First-principles data

Crystal; Space group; Case; Theory; Calculated band gap [eV]; experimental value
Ta3Nb2N5; Cm; -; LDA; 0.0; -
In2SeS; -; sheet, -1% biaxial strain in its plane; WC; 1.7; -
BiF3; Pnma; +2% biaxial strain in the (001) plane; HSE06@PBE; 6.6; -
orthorhombic GeZnO2; No. 26; -; HSEsol; 3.0; -
In4Al2As5Sb; Cm; +2% biaxial strain in the (100) plane, other dimensions held; HSE06; 0.7; -
RbKO; P4/nmm; -; r2SCAN; 2.0; -
rhombohedral AgTaP2; No. 166; at 2.5 gigapascals; PBE; 0.0; -
FeS; P4/nmm; +1.6% biaxial strain in the (001) plane; LDA; 0.0; unstrained FeS (hexagonal troilite, P-62c): band gap = 0.04 eV